Computed values

## rock-salt YAs (Fm-3m), on the lattice of YP
PBEsol results
remark: without LO-TO splitting
highest zone-center phonon: 220 cm⁻¹

## SrCaSn2O6 (P4/mmm)
rigid-ion Morse (force field) results
remark: without LO-TO splitting
highest zone-center phonon: 783 cm⁻¹

## K2WO4 (potassium wolframate) (C2/m), +1.6% (001) biaxial strain, out-of-plane dimension fixed
PET-OMAD-S (machine-learned potential) results
remark: without LO-TO splitting
highest zone-center phonon: 910 cm⁻¹
experiment: unstrained K2WO4 (C2/m): highest zone-centre phonon 927 cm⁻¹ (powder, Raman spectroscopy)

## CaF2-type nickel disilicide
vdW-DF-cx results
remark: without LO-TO splitting
highest zone-center phonon: 332 cm⁻¹

## AlBN2 (P-6m2), external pressure of 1 GPa
MACE-MPA-0+D3(BJ) (machine-learned potential) results
remark: without LO-TO splitting
highest zone-center phonon: 1252 cm⁻¹

## SnSb2S2Te2, 2D form, both in-plane lattice constants changed by +0.5%
PET-OMAD-S (machine-learned potential) results
remark: without LO-TO splitting
highest zone-center phonon: 234 cm⁻¹

## HfSb (Pm-3m), constrained to the HfPb lattice
PBEsol results
remark: without LO-TO splitting
highest zone-center phonon: 116 cm⁻¹

## B2 CoFe
LDA results
remark: without LO-TO splitting
highest zone-center phonon: 245 cm⁻¹

## InSe (indium(II) selenide), 2D form, both in-plane lattice constants changed by +1%
PET-MAD-S 1.6 (machine-learned potential) results
remark: without LO-TO splitting
highest zone-center phonon: 226 cm⁻¹

## RuFeS4 (P2/m)
PBEsol results
remark: without LO-TO splitting
highest zone-center phonon: 479 cm⁻¹

## TiRu2Al (P4/mmm), +2% uniaxial strain parallel to [001]
SevenNet-0 (machine-learned potential) results
remark: without LO-TO splitting
highest zone-center phonon: 328 cm⁻¹

## MnCoSe (F-43m), on the lattice of MnCoTe
SevenNet-l3i5 (machine-learned potential) results
remark: without LO-TO splitting
highest zone-center phonon: 142 cm⁻¹

## Zn4C3 (R-3m)
PET-OMAD-S (machine-learned potential) results
remark: without LO-TO splitting
highest zone-center phonon: 505 cm⁻¹

## NaSn3 (Pm-3m)
PET-MAD-S 1.6 (machine-learned potential) results
remark: without LO-TO splitting
highest zone-center phonon: 181 cm⁻¹

## KSn2AsBr2 (P-6m2), under +1.2% shear between [0001] and [11-20]
PET-MAD-S 1.6 (machine-learned potential) results
remark: without LO-TO splitting
highest zone-center phonon: 189 cm⁻¹

## PbCdSSe (P4/mmm)
SevenNet-l3i5 (machine-learned potential) results
remark: without LO-TO splitting
highest zone-center phonon: 158 cm⁻¹

## ordered Cd0.25Zn0.75S0.75Se0.25 (Cm), +1.6% (001) biaxial strain, out-of-plane dimension fixed
PBE results
remark: without LO-TO splitting
highest zone-center phonon: 293 cm⁻¹

## ordered Ga0.25Al0.75P0.5As0.5 (Pm), +1.6% uniaxial strain parallel to [001]
PBEsol results
remark: without LO-TO splitting
highest zone-center phonon: 411 cm⁻¹

## Mg2SnTiO6 (Pmm2)
MACE-MPA-0 (machine-learned potential) results
remark: without LO-TO splitting
highest zone-center phonon: 860 cm⁻¹

## ordered NaTa0.5Nb0.5O3 (P4/mmm)
LDA results
remark: without LO-TO splitting
highest zone-center phonon: 907 cm⁻¹

## TiCo2Al (P4/mmm), -2.4% uniaxial strain along [001], other dimensions held
LDA results
remark: without LO-TO splitting
highest zone-center phonon: 442 cm⁻¹

## In6PAs5 (P3m1), +2.4% (0001) biaxial strain, out-of-plane dimension fixed
GFN1-xTB (tight binding) results
remark: without LO-TO splitting
highest zone-center phonon: 316 cm⁻¹

## FeIr2Sn3 (Cmmm)
PBE results
remark: without LO-TO splitting
highest zone-center phonon: 217 cm⁻¹

## NaCl-type neodymium(II) oxide
PBE results
remark: without LO-TO splitting
highest zone-center phonon: 311 cm⁻¹